Q: What does DFT-r2SCAN give for Y2Al2Se in R-3m, #166?
A: The c-axis resistivity–mean free path product is 28.82 10⁻¹⁶ Ω m².

Q: What does r2SCAN+SOC give for A-type lanthanum oxide (-1.5% uniaxial strain along [1-100])?
A: The V/N is 16.4 Å³ per atom.
In experiments on unstrained La2O3 (Ia-3), the volume is 18.62 Å³/atom (diffraction).